FeAl2O4 (iron(II) aluminate) in #227
functional: PBEsol
ΔEf: -2.44 eV per atom
measured: formation enthalpy -470 kcal/mol (298 K)

P2Se5 (phosphorus pentaselenide) in #14
functional: r2SCAN
average volume per atom: 29.1 A^3/atom
measured: volume 26.97 Å³/atom (295 K, diffraction)

gamma-CsPbI3 in Pnma
functional: revPBE
ΔEf: -1.04 eV per atom
measured: formation enthalpy -538.9 kJ/mol (solution calorimetry in DMSO)

L12 TmPt3
functional: OFR2
remark: 4f moments left out
net magnetization: 0.00 μB/atom